| crystal | symmetry | system | theory | remark | result | observed |
|---|---|---|---|---|---|---|
| In3Cu5O4 | No. 5 | (001)-plane biaxial strain: -2% | r²SCAN | - | a-axis lattice constant 6.007 Å; length of lattice vector b 7.202 Å; length of lattice vector c 9.126 Å; volumetric mass density 6.142 g/cm3; mean nearest-neighbour (NN) spacing 1.949 Å; smallest first-neighbour distance of oxygen 1.810 Å | - |
| HfSSe | No. 164 | ordering with P-3m1 symmetry, 38% of pairs unlike | PBE+D3(BJ) | - | volumetric mass density 7.009 g/cm3; mean nearest-neighbour (NN) spacing 2.579 Å; a-axis lattice constant 3.657 Å; length of lattice vector c 23.69 Å | - |
| Cs2Li2SiO4 | No. 2 | (100)-plane biaxial strain: -3.6% | GGA-PBE | - | a-axis lattice constant 5.723 Å; length of lattice vector b 5.594 Å; length of lattice vector c 9.175 Å; volumetric mass density 4.327 g/cm3; mean nearest-neighbour (NN) spacing 2.007 Å; smallest first-neighbour distance of oxygen 1.634 Å | Cs2Li2SiO4 (P-1): a = 5.581 Å (powder, Guinier-Simon X-ray diffraction, on the paper's own axes) |
| spinel CuCo2Se4 | No. 227 | - | GGA-PBE | - | ΔEf -0.3 eV atom⁻¹ | - |
| Zr3N | No. 182 | using the Zr3C cell parameters | GGA-PBE | - | mean nearest-neighbour (NN) spacing 2.292 Å; average distance from the N site to its 6 nearest neighbors 2.292 Å | - |
| InGa3Se2S2 | No. 156 | - | PBE+D3(BJ) | - | me* 0.13 m_e | - |
| Y2AlInN4 | No. 119 | - | GGA-PBE | without LO-TO splitting | maximum zone-center phonon frequency (no LO-TO splitting) 578 cm⁻¹ | - |
| Bi2FeGaO6 | No. 146 | - | PBE+U | - | orientationally averaged effective hole mass (harmonic average) 1.744 m_e; largest atomic spin magnetic moment 4.139 Bohr magnetons | - |
| β-tin nitride | - | - | DFT-LDA | - | me* 0.14 m_e | - |
| ScInN2 | No. 12 | (001)-plane biaxial strain: +3% | PET-MAD-S 1.6+D3(BJ) (machine-learned potential) | - | E(ε) − E(0) 22.25 meV/atom; mean biaxial stress (tension positive) 9.383 GPa | - |
| TiMoSSe3 | No. 156 | (0001)-plane biaxial strain: -1% | PBE+D3(BJ) | - | a-axis lattice constant 3.286 Å; length of lattice vector c 24.86 Å; volumetric mass density 5.898 g/cm3; mean nearest-neighbour (NN) spacing 2.489 Å; smallest first-neighbour distance of selenium 2.520 Å; longest Se bond length in the first coordination shell 2.551 Å | - |
| In2Al3Sb5 | No. 160 | - | RPBE | - | calculated band gap 0.2 eV | - |
| AlVC2 | No. 156 | (0001)-plane biaxial strain: +2% | GGA-PBEsol | - | cell volume per atom 11 A^3/atom | - |
| Al3NPAs | P3m1 | - | GGA-PBEsol | doubtful: it includes the strain energy of another functional's geometry | ΔEf -0.5 eV atom⁻¹ | - |
| VGe2Sb | R3m | +3.6% biaxial strain in the (0001) plane, other dimensions held | GGA-PBEsol | - | mean nearest-neighbour (NN) spacing 2.613 Å; smallest first-neighbour distance of vanadium 2.567 Å; longest V bond length in the first coordination shell 2.778 Å | - |
| Sr2ZrPbO6 | No. 123 | using the Sr2ZrRuO6 cell parameters | r²SCAN+rVV10 | - | calculated lowest direct bandgap 2.838 eV | - |